Within SG4, BC8 Si (+1.5% uniaxial strain along [001]) is found to have a volume of 17.8 Å³ per atom. As measured, unstrained Si (Ia-3) has a volume of 18.26 Å³/atom (diffraction).
In3AsSb2 (space group I-4m2) was studied in PET-MAD-S 1.6 (machine-learned potential), where its volume equals 32.7 Å³ per atom.